Calculated properties

Compound & Symmetry & System & Theory & Theoretical electronic band gap [eV] & measured \\
\hline
neon & Fm$\bar{3}$m & - & HSE06+D3 & 14.71 & Ne (Fm-3m): band gap 21.58 eV (at an unstated temperature, by optical transmission, on a film) \\
Pd3Zn & Fm-3m & - & DFT-HSE06 & 0.00 & - \\
BaPbHgO$_{2}$Cl$_{2}$ & Cm & - & GW (G0W0 from r2SCAN) & 4.28 & - \\
ScSb3S3Te3 & Pm & - & GW (G0W0 from r2SCAN) & 0.72 & - \\
WTaTe$_{4}$ & Cmm2 & - & rev-vdW-DF2 & 0.00 & - \\
Ga$_{3}$AlPAs$_{3}$ & P3m1 & - & HSE12s & 1.72 & - \\
In$_{6}$AlSb$_{7}$ & R3m & [1$\bar{1}$00] axis strained uniaxially by +1.5% & r2SCAN50 & 2.12 & - \\
Sc$_{2}$CrCu$_{9}$ & P4/mmm & keeping the Sc$_{2}$CrNi$_{9}$ lattice & mBEEF & 0.00 & - \\
spinel zinc gallate & Fd$\bar{3}$m & - & DFT-PBEsol & 2.47 & - \\
okayamalite (Ca$_{2}$B$_{2}$SiO$_{7}$) & - & - & GW (G0W0 from PBEsol) & 8.29 & - \\
Hf3Fe & Pnma & - & DFT-PBEsol & 0.00 & - \\
MgCuSTe & P4/mmm & - & HSE12s & 0.00 & - \\